Calculated properties

When TiB in Pnma is calculated with revPBE, the ΔH$_{f}$ is -0.83 eV per atom. Experimentally, TiB (Pnma) has a formation enthalpy of -160.25 kJ/mol (298 K).

We ran r²SCANh on LuNi in Pnma and found that its ΔH$_{f}$ is -0.44 eV per atom. Experimentally, it has a formation enthalpy of -95 kJ/mol (give or take 0.023, by high-temperature direct synthesis calorimetry).

When orthorhombic Ag$_{2}$SO$_{4}$ is calculated with MACE-MPA-0 (a learned potential that was trained on PBE), at its own relaxed structure and not DFT's, the ΔH$_{f}$ is -0.81 eV per atom. Experiment gives it a formation enthalpy of -170.5 kcal/mol (II, 298 K).

We ran vdW-DF-cx on hexagonal Pd2Ge in P-62m and found that its ΔH$_{f}$ is -0.56 eV per atom.

When cubic Cs$_{2}$AgBiBr$_{6}$ is calculated with RPBE, the ΔH$_{f}$ is -1.13 eV per atom.

We ran r²SCAN+U on dolerophanite (Cu$_{2}$O(SO$_{4}$)) and found that its ΔH$_{f}$ is -1.19 eV per atom. In experiments on Cu2O(SO4) (C2/m), the formation enthalpy is -223.8 kcal/mol (single crystal, 298 K).

We ran BEEF-vdW, with its ensemble's spread on hexagonal CaMg$_{2}$ in P6$_{3}$/mmc, No. 194 and found that its ΔH$_{f}$ is -0.13 eV per atom. When it is measured, the formation enthalpy is -9.7 kcal/mol (298 K).

We ran vdW-DF2 on orthorhombic EuGa$_{2}$Se$_{4}$ in Fddd, No. 70 and found that its ΔH$_{f}$ is -1.02 eV per atom.